{"formula": "Pr4Mn8GeSi3C4", "sg": "P4mm", "case": "(001) surface", "xc": "r²SCAN", "surface energy γ [J/m²]": 1.14}
{"formula": "YCF7", "sg": "I4/mcm", "xc": "r2SCAN+rVV10", "enthalpy of formation [eV per atom]": -2.92}
{"formula": "TiWS4", "sg": "P63/mmc", "xc": "r2SCAN+rVV10", "enthalpy of formation [eV per atom]": -1.18}
{"formula": "Li2MnGe", "sg": "I4/mmm", "xc": "r²SCAN", "bulk modulus B [GPa]": 45}
{"formula": "Sr2Hf3S8", "sg": "C2/m", "case": "(31-1) surface", "xc": "r2SCAN+rVV10", "surface energy γ [J/m²]": 0.57}
{"formula": "In3GaO6", "sg": "Ia-3", "xc": "r²SCAN", "density [g/cm3]": 6.91, "energy above the lowest-energy combination of other phases [meV/atom]": 39, "E_coh per atom [eV per atom]": 4.58}
{"formula": "KAl5P4Te2", "sg": "I-4m2", "xc": "a learned potential, on a structure that the potential relaxed and DFT didn't", "volume of the MLFF-optimized structure without DFT optimization [Å^3/atom]": 23.73, "formation energy from a machine-learning potential on its own relaxed structure without DFT relaxation [eV per atom]": -0.791, "energy relative to competing phases from a machine-learning potential, on a geometry optimized with the potential but not with DFT [meV/atom]": 40}
{"formula": "palladium ditelluride (PdTe2)", "sg": "P63mc", "xc": "r²SCAN", "density [g/cm3]": 7.58, "energy above the lowest-energy combination of other phases [meV/atom]": 22, "E_coh per atom [eV per atom]": 3.19, "density of states at the Fermi level [per eV per atom]": 0.42, "observed": "PdTe2 (Cd(OH)2 (C6) type, P-3m1): density = 8.3 g/cm³ (single crystal, X-ray density)"}
{"formula": "TeSeO4", "sg": "Ima2", "xc": "r2SCANh", "enthalpy of formation [eV per atom]": -0.87}
{"formula": "CaFe8In4V2O24", "sg": "C2/m", "xc": "r2SCAN+U", "enthalpy of formation [eV per atom]": -1.96}
{"formula": "Mn3PtSb2", "sg": "P-4m2", "xc": "r²SCAN", "volume [Å^3/atom]": 19.7}
{"formula": "BaMgS2", "sg": "I-42d", "xc": "r2SCANh", "calculated minimum vertical gap between the valence and conduction bands [eV]": 3.94, "calculated band gap with SOC [eV]": 3.94, "density [g/cm3]": 3.48, "energy above the lowest-energy combination of other phases [meV/atom]": 116}
{"formula": "SrZrO3", "sg": "P63/mmc", "xc": "r²SCAN", "electronic dielectric permittivity εel (r2SCAN meta-GGA)": 3.78}
{"formula": "Sr2YCoO5", "sg": "P-1", "xc": "r2SCAN+U", "density [g/cm3]": 5.65, "energy above the lowest-energy combination of other phases [meV/atom]": 26}
{"formula": "Sc4Si", "sg": "Cmcm", "xc": "r²SCAN", "volume [Å^3/atom]": 22.8}
{"formula": "Al2O(P2O7)", "sg": "C2/c", "xc": "r²SCAN", "volume [Å^3/atom]": 12.1, "observed": "Al2O(P2O7) (P3121): volume = 12.89 Å³/atom (diffraction)"}
{"formula": "CuCrTiO4", "sg": "P21/m", "xc": "r2SCAN+U", "enthalpy of formation [eV per atom]": -2.36}
{"formula": "ThTe2", "sg": "P4212", "xc": "r2SCAN+rVV10", "density [g/cm3]": 8.07, "energy above the lowest-energy combination of other phases [meV/atom]": -41, "E_coh per atom [eV per atom]": 5.17}
{"formula": "SrCuF4", "sg": "I4/mcm", "xc": "r2SCAN+U", "bulk modulus B [GPa]": 75}
{"formula": "YCoMnF7", "sg": "P63mc", "xc": "r2SCAN+U", "enthalpy of formation [eV per atom]": -3.21}
{"formula": "Rb3AgO", "sg": "Pm-3m", "xc": "r²SCAN", "modulus of elasticity in shear [GPa]": 10, "Young's modulus (Y) [GPa]": 24}
{"formula": "ReSi2O6", "sg": "P-31m", "xc": "LDA+U, by the generalised Bloch theorem", "remark": "with a gain too small to trust", "spin-spiral period length 2π/q via the generalized Bloch theorem (GBT) [Å]": 6}
{"formula": "HfNbFe4", "sg": "F-43m", "xc": "r²SCAN", "maximum on-site magnetic moment [μ_B]": 2.45, "magnetisation μ0M [T]": 1.04, "modulus of the electron spin polarization P(EF) [%]": 15, "ferromagnetic stabilization energy relative to the lowest competing magnetic order [meV per magnetic atom]": 82}
{"formula": "MnAu6Zn", "sg": "Pcca", "xc": "r²SCAN", "density [g/cm3]": 16.08, "energy above the lowest-energy combination of other phases [meV/atom]": 9, "E_coh per atom [eV per atom]": 3.34, "density of states at the Fermi level [per eV per atom]": 0.27}